* almandine (Al2Fe3Si3O12): HSE06 formation energy -2.57 eV per atom [measured: formation enthalpy = -5249.8 kJ/mol (almandine, 298 K, calorimetry)]
* GaY2SbSe (R-3m, #166): r2SCAN formation energy -1.30 eV per atom
* PdMg9Si10P20 (P1, #1): r2SCAN formation energy -0.49 eV per atom
* iron tin selenide Fe8SnSe18 (P-1, #2): r²SCAN+rVV10 formation energy -0.31 eV per atom
* TaW7 intermetallic (Im-3m, #229): r2SCAN formation energy -0.06 eV per atom
* Cd7S6Cl2 (P-4m2): r²SCAN+rVV10 formation energy -0.89 eV per atom
* hafnium nitride Hf26N35 (C2/m, #12): r2SCAN formation energy -1.84 eV per atom
* lithium terbium selenide LiTbSe2 (R-3m, #166): r2SCAN formation energy -1.96 eV per atom
* B11 AgTi (P4/nmm, #129): r2SCAN formation energy -0.03 eV per atom [measured: formation enthalpy = -3.199 kJ/mol (powder, direct synthesis calorimetry)]
* Hf3Rh2Bi2 intermetallic (I4/mmm, #139): r2SCAN formation energy -0.57 eV per atom
* Mo4Cd3CaSr4Ba4O24 (P-1, #2): r2SCAN formation energy -2.62 eV per atom
* Ti6Ta3Au4C6 (R-3m): r2SCAN formation energy -0.78 eV per atom
* Pd6AuAl (C2/m): r2SCAN formation energy -0.35 eV per atom
* potassium lutetium fluoride K3LuF6 (Ia-3, #206): r2SCAN formation energy -3.54 eV per atom
* thallium indium chloride TlInCl2 (P4mm, #99): r²SCAN+rVV10 formation energy -1.09 eV per atom
* titanium silicide Ti11Si5 (Amm2, #38): r2SCAN formation energy -0.60 eV per atom